Formula; Symmetry; Case; Theory; Remark; VBM depth below vacuum [eV]; measured
α-GeSe; No. 62; 2D slab, 3 layers thick; DFT (PBE); -; 4.52; GeSe (orthorhombic (GeS-type, Pnma)): ionisation energy 5.47 eV (photoemission)
AlCl3; No. 12; 2D slab, 1-layer-thick film; HSE06@PBE; -; 8.88; -
layered α-LiAlO2; -; (11-20) slab, 7.0 Å thick; rSCAN; -; 5.98; -
cubic AlAs; -; (110) slab, 14.1 Å thick; r2SCAN meta-GGA; -; 5.63; AlAs (F-43m): ionisation energy 6 eV
SrSnS3; No. 62; (010) slab, 7.7 Å thick; r2SCAN meta-GGA; -; 5.84; -
Sb2Te3; No. 166; 2D slab, 2 layers thick; PBE+D3(BJ); -; 4.64; -
B1 LiH; -; (001) slab, 16.1 Å thick; PBEsol+D3(BJ); -; 3.87; -
monoclinic InSe; C2/m; sheet, 4 layers; PBE+D3(BJ); -; 5.42; -
2H-SnS2; P-3m1; sheet, 1 layer; PBEsol+D3(BJ); -; 6.67; SnS2 (P-3m1): ionisation energy 6.44 eV (single crystal, 300 K, slight surface contamination, possible band bending, XPS)
LaCuOS; No. 129; (100) slab, 3.9 Å thick; DFT (PBEsol); -; 4.27; -
SnPtS2Se2; No. 6; 2D slab, 2 layers thick; DFT (PBE); doubtful; 5.22; -
BaWO4; No. 141; (110) slab, 11.3 Å thick; r2SCAN meta-GGA; -; 7.35; -